## CdMg2O8Zn5 (Cm, #8), +1% biaxial strain parallel to (001), zero out-of-plane strain
DFT-r2SCAN results
average electron effective mass: 0.23 m0

## C2SiTi (P63mc, #186), P = 8 GPa
DFT-PBE results
lowest zone-center optical phonon frequency (negative if imaginary): 99.29 cm-1

## CrMo2N6Ta3 (P3m1, #156)
DFT-PBEsol results
E_form: -0.9 eV/atom

## CuAu-I ordered In0.5Ga0.5As, (001)-plane biaxial strain: +1.5%
DFT-PBE results
lowest zone-center optical phonon frequency (negative if imaginary): 61.12 cm-1

## MoP (P-6m2)
DFT-PBEsol results
remark: without LO-TO splitting
highest optical phonon frequency at Γ: 412 cm-1
experimental value: highest zone-centre phonon 409 cm⁻¹ (single crystal, Raman at room temperature)

## CoIr3Si4 (Pm, #6)
DFT-PBEsol results
avg. NN distance at the Ir site (10 neighbors): 2.631 Å

## Ge2SeSnTe2 (P3m1, #156), (0001)-plane biaxial strain: -1.5%
DFT-PBEsol results
ΔE vs. the undeformed cell: 3.505 meV/atom
mean in-plane normal stress in the tension-positive convention: -1.424 GPa

## AlIn5P6 (P-4m2, #115), P = 1.5 GPa
vdW-DF results
remark: doubtful: the result may owe much to the strain of another method's geometry
harmonic mean of the directional hole effective masses: 0.212 m0

## ordered W0.5Mo0.5O3 (Cmcm, #63), (001)-plane biaxial strain: -1.5%
DFT (LDA) results
ΔE vs. the undeformed cell: 10.01 meV/atom
mean in-plane normal stress in the tension-positive convention: -7.910 GPa

## CdMg2O6Zn3 (Pmmm, #47), (001)-plane biaxial strain: +1.6%
PET-OMat-S (machine-learned potential) results
ΔE vs. the undeformed cell: 4.784 meV/atom
mean in-plane normal stress in the tension-positive convention: 4.407 GPa

## N3PSn (Amm2, #38)
DFT (LDA) results
E_form: -0.4 eV/atom

## BaPbHf2O6 (Amm2)
DFT (LDA) results
average electron effective mass: 0.97 m0

## Ba2ZrTiO6 (Pmm2)
DFT-HSE06 results
calculated band-gap energy: 3.9 eV
experimental value: Ba2ZrTiO6 (alloy, Pm-3m): band gap 3.3 eV (diffuse reflectance)

## Ag3Cu3In2 (Pmm2)
DFT (LDA) results
V/N: 15 Å³ per atom

## γ-vanadium dihydride
CHGNet 0.3.0 (machine-learned potential) results
V/N: 6 Å³ per atom
experimental value: volume 6.49 Å³/atom (diffraction)

## GaO4TlZn (R3m, #160), (10-10)-plane biaxial strain: +2.25%
DFT-PBEsol results
c-axis lattice parameter: 26.56 Å
ρ: 7.658 g/cm^3
avg. NN distance r_NN: 2.010 Å
shortest Ga nearest-neighbour distance: 1.936 Å
maximum first-shell Ga–neighbour separation r_max: 1.987 Å
out-of-plane strain normal to (10-10): -2.584 %

## Cs2AgCrCl6 (P-3m1), +1% uniaxial strain along [11-20]
DFT (LDA) results
magnetic moment per atom: 0.3 μB per atom

## Li2NbO6Ta (R-3, #148), P = 6 GPa
DFT-PBE results
lattice parameter along the a axis: 5.135 Å
c-axis lattice parameter: 13.72 Å
ρ: 6.102 g/cm^3
avg. NN distance r_NN: 1.958 Å
shortest Li nearest-neighbour distance: 1.951 Å
maximum first-shell Li–neighbour separation r_max: 1.951 Å

## half-Heusler NiSiTi
GW (G0W0@PBE) results
calculated band-gap energy: 1.3 eV

## NiPt (R-3m, #166)
vdW-DF-C09 results
magnetic moment per atom: 0.5 μB per atom
experimental value: Ni0.5Pt0.5 (alloy, Fm-3m): saturation moment per atom 0.22 μB (average moment per atom)

## 1T-PtSe2 (P-3m1)
PBE+D3(BJ) results
density of states within about 0.2 eV of the Fermi energy: 0.245 states/eV per atom

## AgAlMn2 (P4/mmm, #123), spin-paired calculation
DFT-r2SCAN results
remark: doubtful: it includes the strain energy of another functional's geometry
energy relative to the FM-initialized state: 1215 meV per Mn atom

## Pt3Cd3Ga2 (Pmm2), at 4 GPa
DFT-PBEsol results
relative volume variation: -3.646 %

## Y2TaNbO8 (C2)
SevenNet-l3i5 (machine-learned potential) results
E_form: -3.2 eV/atom